According to SevenNet-0 (machine-learned potential), Bi substituting for Sb (10-fold site) in Ni5Sb2 (space group P-1) (1 in 8) (remark: doubtful) has a substitutional energy of 0.86 eV.
According to TASK, the (100) surface of Al3PAs2 (space group I-4m2) (7.9 Å film) has an ionisation energy of 5.86 eV.
According to HSE06, B1 Cr1 W1 (space group Immm) has a DOS near E_F (about ±0.2 eV) of 0.380 states/eV per atom.
According to HSE06, the (010) surface of YNiGa (space group Pnma) (4.2 Å film) has a DOS near E_F (about ±0.2 eV) of 0.530 states/eV per atom.
At the PBEsol level, the (100) surface of Cr1 Pd8 (space group I4/mmm) (8.2 Å film) (remark: not the ground state) shows an E_vac − E_F of 4.89 eV.
At the PBEsol level, Au8 Pd2 Y1 (space group C2/m) shows a Debye temperature Θ_D from the average sound velocity of 186.8 K.
At the v2-sregTM level, a neutral F vacancy (site 1 of 2) in Fr2AsOF5 (space group I4mm) (36-atom cell) shows a total spin magnetic moment of the cell of 1.005 μ_B and a largest local spin magnetic moment μ_spin of 0.278 μ_B.
According to PBE0-1/3, triclinic CuWO4 (space group P-1) (remark: not the ground state; doubtful) has a calculated widest band gap in the vicinity of the Fermi level of 4.856 eV. Experiment gives it an optical gap of 2.3 eV (from a fit that assumes an indirect gap, at room temperature, by optical absorption, on a single crystal).
At the HSE06 level, the (110) surface of Ru5 Sn1 Ti4 (space group P4/mmm) (8.7 Å film) shows a DOS near E_F (about ±0.2 eV) of 0.454 states/eV per atom.
According to PBEsol, Al1 Ir2 Ti1 Y1 (space group I4̄m2) has a c33 of 242.6 GPa, a c44 of 19.93 GPa, a Poisson's ratio (Voigt–Reuss–Hill average) of 0.416, a speed of sound (longitudinal, polycrystalline) of 4.370 km s⁻¹, a polycrystalline transverse sound velocity of 1.660 km s⁻¹ and a Debye temperature Θ_D from the average sound velocity of 213.6 K.
At the HSE06 level, sulfur replacing tellurium (3-fold site) in Ag1 In1 Te3 Zr1 (space group P1̄) (1 in 18) (remark: doubtful: it includes the strain energy of another functional's geometry) shows a substitutional energy of -0.51 eV.
According to r2SCAN+D3(BJ), a sheet of Au1 P1 S2 (space group Pm) (3 layers) has a cleaving energy of 0.40 J/m^2.
According to r2SCAN, Co1 Mo3 Ni2 Si3 (space group Imm2) has a unit-cell parameter a of 3.708 angstrom, a b-axis lattice constant of 4.054 angstrom, a unit-cell edge length c of 17.07 angstrom, a crystallographic density D_x of 7.096 g/cc, a mean nearest-neighbour distance of 2.372 angstrom and a separation of the closest pair of atoms of 2.346 angstrom.
At the HSE06 level, La1 Rh1 Si2 (space group Cmcm) shows a calculated E_g of 0.00 eV. In the lab, it shows a band gap of 0 eV (oC16 (CeNiSi2 type), a metal, no gap).
According to r2SCAN, Ba2PtAuAl4 (space group Amm2) has a DOS near E_F (about ±0.2 eV) of 0.494 states/eV per atom.
According to HISS, the (100) surface of Ag1 Cu1 Mg4 (space group I422) (9.7 Å film) has a calculated E_g of 0.00 eV.
According to HSE06, Rb2PdSe2 (space group Immm) has a G_H of 13.84 GPa, a Young's modulus E in the Hill approximation of 35.73 GPa, a Poisson's ratio (Voigt–Reuss–Hill average) of 0.291, a speed of sound (longitudinal, polycrystalline) of 3.112 km s⁻¹, a polycrystalline transverse sound velocity of 1.690 km s⁻¹ and a Debye temperature Θ_D from the average sound velocity of 181.0 K.
According to MS0, the (100) surface of Ag1 Au6 In3 (space group P2₁/m) (8.2 Å film) (remark: doubtful: it includes the strain energy of another functional's geometry) has an E_surf of 0.59 J/m^2.
According to MS0, Ga1 Ir1 Mg1 Ni1 (space group F4̄3m) has a DOS near E_F (about ±0.4 eV) of 0.401 states/eV per atom.
According to PBEsol, a neutral vacant chlorine site (site 1 of 2) in Cd1 Cl6 Na2 Pb1 (space group R3) (30-atom cell) has a total spin magnetic moment of the cell of 1 μ_B and a largest local spin magnetic moment μ_spin of 0.164 μ_B.
According to AM05, a sheet of Cl6 Cr1 Ti1 (remark: doubtful: the cell and its end members may not have kept one structure) has a mixing energy relative to isostructural CrCl₃ and TiCl₃ sheets of 13.68 meV atom⁻¹.
According to r2SCAN, the (010) surface of BaPtNiAl5 (space group Imm2) (14.4 Å film) has an E_surf of 1.24 J/m^2.
At the HISS level, the (110) surface of Ba1 Zn2 (space group Imma) (8.4 Å film) shows a calculated E_g of 0.00 eV.
According to r2SCAN+rVV10, molybdenum replacing manganese in β-Mn₃Al₉Si (1 in 6) has a substitutional energy of 0.40 eV.
According to r2SCAN, ordered Cd₀.₈₇₅Hg₀.₁₂₅Se₀.₈₇₅Te₀.₁₂₅ (space group P3m1) has a formation enthalpy of -0.67 eV per atom.
According to r2SCAN, the (112̄0) surface of ordered InAs₀.₂Sb₀.₈ (space group R3̄m) (4.2 Å film) (remark: doubtful: it includes the strain energy of another functional's geometry) has an E_surf of 0.29 J/m^2.
At the PET-MAD-S 1.6 (machine-learned potential) level, a neutral Al vacancy in GaAl2As2Sb (space group Imm2) (30-atom cell, from the pure elements) shows an E_f of 3.69 eV.
According to N12, a neutral vacant potassium site (13-fold site) in ordered KNaS₀.₅Se₀.₅ (space group P4mm) (24-atom cell) has a calculated widest band gap in the vicinity of the Fermi level of 2.321 eV and a calculated E_LUMO − E_HOMO of 0.000 eV.
At the N12 level, Co10 Ni5 Pt1 (space group Immm) shows a calculated E_g of 0.00 eV.
At the r2SCAN level, the (010) surface of Nb3WMo6 (space group P21/m) (9.0 Å film) shows an E_vac − E_F of 4.46 eV.
At the LDA level, a sheet of As2 O3 (space group C2) (1 layer) shows an ionisation energy of 6.16 eV.
According to HSE06, the (110) surface of MgZnTe2 (space group I-42d) (20.0 Å film) has an electron affinity χ of 3.17 eV.